Calculated properties

Measurements on ZnSiN2 (Pna21) find a refractive index of 2.179 (film, at 676.4 nm, in the basal plane, TE min guided mode, assumed to be n_x). PBEsol predicts that wurtzite-derived ZnSiN2 (+1.5% uniaxial deformation along [100], cell otherwise fixed) has a lowest zone-centre optic mode frequency (negative when imaginary) of 139.4 cm⁻¹, a ⟨ε_∞⟩ of 5.188 and an isotropically averaged refractive index n(λ → ∞) of 2.278. Experiment gives MoSSe (Janus 1H monolayer, P3m1) an optical gap of 1.75 eV (monolayer, 77 K, photoluminescence). GW (G0W0 from PBE) predicts that MoSSe [P-6m2] (-2.25% biaxial strain in the (0001) plane) has a calculated E_g of 1.2 eV. SevenNet-l3i5 (machine-learned potential) predicts that Mn3FeNi12 [P4/mmm] has an atomic volume of 11 Å³ per atom. SevenNet-l3i5 (machine-learned potential) predicts that HfSi7C8 [P3m1] (remark: without LO-TO splitting) has a highest Γ-point phonon frequency of 885 cm⁻¹. PBEsol gives PbZr3O4F6 [Fm-3m] (+1.5% isotropic strain within the (001) plane) an energy relative to the unstrained structure of 3.415 meV/atom and a direction-averaged in-plane stress σ_ip (positive for tension) of 3.419 GPa. LDA predicts that CdVO3 [Cmmm] has a largest local spin magnetic moment μ_spin of 1.071 μB and an energy relative to the Cmcm phase of 307.6 meV/atom. MACE-MPA-0 (machine-learned potential) predicts that Ni3AgBi [P-6m2] (remark: without LO-TO splitting) has a highest Γ-point phonon frequency of 222 cm⁻¹. LAK gives Sb3Ga2P4As [R3m] (remark: doubtful: it includes the strain energy of another functional's geometry) a formation energy of 0.0 eV/atom. r2SCAN gives NiAs-type NiTe [P63/mmc] (-0.5% biaxial strain in the (0001) plane) a calculated E_g of 0.0 eV. PBE gives ferroelectric LiTaO3 [R3c] (ε_[11-20] = +1.5%, uniaxial) a mean lateral strain ε_lat of -0.277 %. PBE gives SrAl2TiO6 [P4/mmm] (lattice fixed to that of SrAl2ZrO6) a direction-averaged hole mass m_h (harmonic mean) of 0.636 m_e. PBE gives TiPtSi [F-43m] (ε_[001] = -1%, uniaxial) a calculated E_g of 0.8 eV. r2SCAN gives ordered Sn0.25Si0.25Ge0.5 [Pm] (biaxially strained by +1.5% in the (100) plane, cell otherwise fixed) a mean nearest-neighbour distance of 2.481 Å, a minimum first-shell distance around Sn of 2.588 Å and a largest Sn–ligand distance in the first coordination shell of 2.679 Å. PW91 predicts that BiPd [R-3m] (remark: doubtful: it includes the strain energy of another functional's geometry) has a formation energy of -0.1 eV/atom. PBEsol gives Fe4CoPdNi2 [Amm2] (+1.5% isotropic strain within the (001) plane) a mean density of states in a window of roughly ±0.2 eV centred on E_F of 0.960 states/eV per atom, a spin polarization P close to the Fermi level of -65.91 %, a largest local spin magnetic moment μ_spin of 2.672 μB, an energy relative to the unstrained structure of 5.242 meV/atom and a direction-averaged in-plane stress σ_ip (positive for tension) of 4.804 GPa. PET-OMat-S (machine-learned potential) gives ordered Ga0.8In0.2N [R-3m] (-1% isotropic strain within the (0001) plane) an energy relative to the unstrained structure of 3.074 meV/atom and a direction-averaged in-plane stress σ_ip (positive for tension) of -4.840 GPa.